Simulation summary

CaCo₂As₂ in I4/mmm / DFT-r2SCAN / average DOS within approximately ±0.2 eV of the Fermi level: 0.464 states/eV per atom / spin polarisation in the vicinity of the Fermi level: 14.59 % / maximum site-projected spin moment: 0.815 μB; vs lab value: ordered moment 0.37 μB (for Co, 10 K, saturation magnetisation)
ordered Hf₀.₅Ti₀.₅Si₂ (001) surface in P2/c, film thickness 4.2 Å / DFT-PBE (remark: doubtful) / average DOS within approximately ±0.2 eV of the Fermi level: 0.417 states/eV per atom
GaAl₂N₂As (100) surface in I4̄m2, film thickness 8.4 Å / DFT (LDA) / average DOS within approximately ±0.2 eV of the Fermi level: 0.097 states/eV per atom
La3Mg, (111) film, about 12 Å thick, with Y for the outermost La / DFT-PBEsol (remark: doubtful) / average DOS within approximately ±0.2 eV of the Fermi level: 1.668 states/eV per atom
ThNiIn (101̄0) surface in P6̄2m, film thickness 18.8 Å / r²SCAN+rVV10 / average DOS within approximately ±0.2 eV of the Fermi level: 0.616 states/eV per atom
gamma-TiCu in P4/nmm, (110) surface, 8.8 Å film / DFT-PBE / average DOS within approximately ±0.2 eV of the Fermi level: 0.849 states/eV per atom
eta-TiNi3 in P63/mmc, (0001) surface, 14.4 Å film / DFT-PBEsol (remark: doubtful) / average DOS within approximately ±0.2 eV of the Fermi level: 0.353 states/eV per atom
AgAl₅ (100) surface in C2/m, film thickness 21.2 Å / DFT-PBEsol (remark: doubtful) / average DOS within approximately ±0.2 eV of the Fermi level: 0.381 states/eV per atom
Pt2GeSi in P21, (001) surface, 5.4 Å film / DFT-PBEsol / average DOS within approximately ±0.2 eV of the Fermi level: 0.276 states/eV per atom
Cu3Al2, (001) film, about 8 Å thick ({210} on the underlying cubic axes), with Zn for the outermost Al / LDA (VWN) / average DOS within approximately ±0.2 eV of the Fermi level: 0.367 states/eV per atom
TiAl₂, (010)-oriented film, thickness t ≈ 12 Å / DFT-PBEsol / average DOS within approximately ±0.2 eV of the Fermi level: 0.466 states/eV per atom
hexagonal close-packed Ni / DFT (LDA) / average DOS within approximately ±0.2 eV of the Fermi level: 2.054 states/eV per atom / spin polarisation in the vicinity of the Fermi level: -83.80 % / maximum site-projected spin moment: 0.664 μB; vs lab value: Ni (fcc, Fm-3m): ordered moment 0.6 μB (for Ni, 0 K, neutron diffraction)
ZrWN₂ (112̄0) surface in P6̄m2, film thickness 7.3 Å / DFT-PBEsol / average DOS within approximately ±0.2 eV of the Fermi level: 0.317 states/eV per atom
Pb₄C₃Ge in P3m1 / DFT-PBE / average DOS within approximately ±0.2 eV of the Fermi level: 0.292 states/eV per atom
rock-salt InP / DFT-r2SCAN / average DOS within approximately ±0.2 eV of the Fermi level: 0.495 states/eV per atom / average vF: 7.052 10⁵ m/s
Mg₃Bi (111) surface in Pm3̄m, film thickness 15.8 Å / PBEsol+D3(BJ) (remark: doubtful) / average DOS within approximately ±0.2 eV of the Fermi level: 0.462 states/eV per atom
RbCd₄As₃ (112̄0) surface in R3̄m, film thickness 6.7 Å / DFT-PBE (remark: doubtful) / average DOS within approximately ±0.2 eV of the Fermi level: 0.133 states/eV per atom
FeB-type TiB / DFT-PBE / average DOS within approximately ±0.2 eV of the Fermi level: 0.495 states/eV per atom
MoNi (101) surface in P4/nmm, film thickness 10.9 Å / DFT-PBE / average DOS within approximately ±0.2 eV of the Fermi level: 1.241 states/eV per atom
CuTe in Fm3̄m / DFT (LDA) / average DOS within approximately ±0.2 eV of the Fermi level: 0.500 states/eV per atom / average vF: 9.648 10⁵ m/s
SrPdCdGa₂ (100) surface in P4/nmm, film thickness 4.4 Å / DFT-PBE (remark: doubtful) / average DOS within approximately ±0.2 eV of the Fermi level: 0.722 states/eV per atom
CaBi₂ (001) surface in Cmcm, film thickness 6.8 Å / AM05 (remark: doubtful) / average DOS within approximately ±0.2 eV of the Fermi level: 0.962 states/eV per atom
MoCo (101) surface in P4/mmm, film thickness 17.0 Å / AM05 / average DOS within approximately ±0.2 eV of the Fermi level: 0.887 states/eV per atom
BeFeNiSi in F4̄3m / DFT-PBEsol / average DOS within approximately ±0.2 eV of the Fermi level: 0.492 states/eV per atom / average vF: 2.970 10⁵ m/s / G_Hill: 118.0 GPa / modulus of elasticity (Hill average): 302.8 GPa / c11: 331.4 GPa / c12: 183.2 GPa